Calculated properties

Formula  Symmetry  Method  Result  lab value
YNiSb  F-43m  vdW-DF-cx  a 6.283 angstrom  a = 6.312 Å (diffraction)
cubic strontium chloride  -  r2SCAN+rVV10  a 6.950 angstrom  a = 7 Å (cubic)
alpha-aluminum oxide  R-3c  r2SCANh  a 4.745 angstrom; unit cell dimension c 12.960 angstrom  a = 4.758, c = 12.991 Å (sapphire, 298 K)
farringtonite trimagnesium phosphate  -  DFT-r2SCAN  a 5.085 angstrom; unit cell dimension b 8.208 angstrom; unit cell dimension c 8.847 angstrom; unit cell parameter beta 120.93 degrees  a = 5.075, b = 8.236, c = 8.831 Å (powder XRD, on the paper's own axes)
magnesite (magnesium carbonate)  -  r2SCAN0  a 4.604 angstrom; unit cell dimension c 14.885 angstrom  a = 4.635, c = 15.023 Å (diffraction)
orthorhombic silver niobium oxide  Pbcm  rVV10  a 5.627 angstrom; unit cell dimension b 5.699 angstrom; unit cell dimension c 15.761 angstrom  a = 5.547, b = 5.604, c = 15.642 Å (polycrystal, 295 K, on the paper's own axes)
lithium metasilicate  Cmc21  HSEsol  a 9.310 angstrom; unit cell dimension b 5.336 angstrom; unit cell dimension c 4.628 angstrom  a = 9.36, b = 5.395, c = 4.675 Å (diffraction, on the paper's own axes)
α-calcium tetraborate  -  DFT-PBE  a 7.939 angstrom; unit cell dimension b 9.933 angstrom; unit cell dimension c 14.564 angstrom; unit cell parameter beta 120.67 degrees  -
monoclinic bismuth manganite  C2/c  AM05  a 9.506 angstrom; unit cell dimension b 5.530 angstrom; unit cell dimension c 9.645 angstrom; unit cell parameter beta 108.91 degrees  a = 9.569, b = 5.602, c = 9.879 Å (single crystal, 4.8 K, single-crystal X-ray diffraction, on the paper's own axes)
Cs2HgSn3Se8  P212121  vdW-DF3-opt2  a 7.958 angstrom; unit cell dimension b 12.511 angstrom; unit cell dimension c 18.544 angstrom  a = 7.92, b = 12.666, c = 18.538 Å (293 K, diffraction, on the paper's own axes)
chromous chloride  Pnnm  vdW-DF2  a 6.078 angstrom; unit cell dimension b 6.940 angstrom; unit cell dimension c 3.520 angstrom  a = 6.621, b = 5.957, c = 3.48 Å (diffraction, on the paper's own axes)
strontium  Fm-3m  r2SCANh  a 6.132 angstrom  a = 6.084 Å (ccp, 298 K)